Calculated properties

Mn2PtNi9 (space group P4/mmm) by MACE-MPA-0 (machine-learned potential) => bulk modulus 194 GPa
ZrSnO₄ (space group P3̄m1), phosphorus-on-oxygen substitution (next to 3 Sn), sublattice concentration 1/16 by PBE+D3(BJ) => net spin moment of the cell 1 μB, largest spin moment on one atom 0.279 μB
WReS₃Te (space group P2₁/m) by rVV10 => volume 21 Å³ per atom
ZnB₂CSi (space group Pmn2₁) by AM05 (remark: doubtful: it includes the strain energy of another functional's geometry) => energy of formation 0.4 eV per atom
CoNiGeSi (space group P21), (100) surface, 4.5 Å film by revPBE => work function 4.3 eV
PtAgCuZn(110) slab (space group Pmm2), 6.7 Å thick film by optB86b-vdW (remark: doubtful: it includes the strain energy of another functional's geometry) => surface energy 1.3 J/m²
WMoO6 (space group Pmn21) by LDA (remark: doubtful: it includes the strain energy of another functional's geometry) => energy of formation -2.3 eV per atom
MgHgS₂ (space group R3m), neutral missing mercury atom, 28 atoms per supercell by PBE (remark: doubtful: the moment doesn't fit the electron count, so bands are partly filled on this k-mesh) => net spin moment of the cell 0.975 μB, largest spin moment on one atom 0.214 μB
Al₄GaAs₂Sb₃ (space group Cm) by r²SCAN => lattice constant a 7.307 Å, lattice constant b 4.234 Å, lattice constant c 17.40 Å, density 4.316 g/cm³, mean distance to the nearest neighbour 2.549 Å, mean distance from Al to its 4 nearest neighbours 2.580 Å
Bi₂Te₃ (space group R3̄m), sheet, 3-layer by PBE+D4 => cleavage energy 0.4 J/m²
corundum-type Ti₂O₃(0001) slab, 4.6 Å thick film by SevenNet-l3i5 (machine-learned potential) => surface energy 1.1 J/m²
GaAl₅N₆ (space group P3m1), neutral missing nitrogen atom (site 1 of 6), 48 atoms per supercell by rSCAN (remark: doubtful: the moment doesn't fit the electron count, so bands are partly filled on this k-mesh) => net spin moment of the cell 0.625 μB, largest spin moment on one atom 0.029 μB
InSbTe₃ (space group R3m), sheet, 2-layer by PBE+D3(BJ) (remark: doubtful) => work function 4.5 eV
ThRhGa (space group P31m), neutral gallium-on-rhodium antisite defect (next to 3 Ga and 6 Th), 27 atoms per supercell by PBEsol => density of states within about 0.4 eV of the Fermi level 0.629 states/eV per atom
InGa₅S₆, sheet by LDA (remark: doubtful: the cell and its end members may not have kept one structure) => energy of mixing from InS and GaS as such sheets 9.576 meV/atom
BAlN₂ (space group P3m1) by PBEsol => calculated band gap 4.0 eV
SnGeSe2 (space group Pmc21), sheet, 1 layer by rev-vdW-DF2 (remark: doubtful) => ionization potential 4.5 eV
MgZnO₂, (001) film, thickness ~11 Å, Cu replacing the outermost Zn atoms by PBEsol => work function 4.8 eV
WMoSi₄(100) slab (space group C2/m), 7.9 Å thick film by optB88-vdW => density of states within about 0.2 eV of the Fermi level 0.507 states/eV per atom
HfGe2 (space group Cmcm), (001) surface, 5.6 Å film by r²SCAN => density of states within about 0.2 eV of the Fermi level 0.487 states/eV per atom
TiO₂-II (space group Pbcn), neutral missing titanium atom, 24 atoms per supercell by r²SCAN => net spin moment of the cell 4 μB, largest spin moment on one atom 0.717 μB
BaAg2SnS4 (space group I222), (010) surface, 3.6 Å film by HSEsol => electron affinity 3.5 eV
Hf₂Au(001) slab (space group I4/mmm), 11.7 Å thick film by PBE => surface energy 2.7 J/m²
Ga₄TeSe₃ (space group P3m1) by HSE06 => calculated widest gap near the Fermi level 1.228 eV, calculated gap between filled and empty levels 1.228 eV
WNb(010) slab (space group Cmmm), 9.1 Å thick film by r²SCAN => density of states within about 0.2 eV of the Fermi level 0.788 states/eV per atom
perovskite YTiO3 (space group Pnma) by r2SCAN+rVV10 (remark: doubtful: it includes the strain energy of another functional's geometry) => energy of formation -3.6 eV per atom
cuprostibite (Cu₂Sb) by r²SCAN => lattice constant a 3.999 Å, lattice constant c 6.059 Å [measured: a = 3.99, c = 6.09 Å (Cu2Sb type)]
ScTiC₂ (space group R3̄m) by PET-OMat-S (machine-learned potential) => elastic constant C44 124.0 GPa
CSi₃ (space group P4̄m2) by GFN1-xTB (tight binding) => density of states within about 0.4 eV of the Fermi level 0.108 states/eV per atom
In₂GaAlSb₄ (space group Pm), neutral native aluminum interstitial, supercell size: 32 atoms, reference: pure elements by PBEsol (remark: doubtful) => defect formation energy 1.0 eV
rutile SnO₂(001) slab, 6.4 Å thick film by revPBE => ionization potential 6.5 eV [measured: SnO2 (rutile, P42/mnm): ionisation energy 8.5 eV]
rutile GeO₂(100) slab (space group P4₂/mnm), 6.6 Å thick film by HSE06@PBE => electron affinity 5.9 eV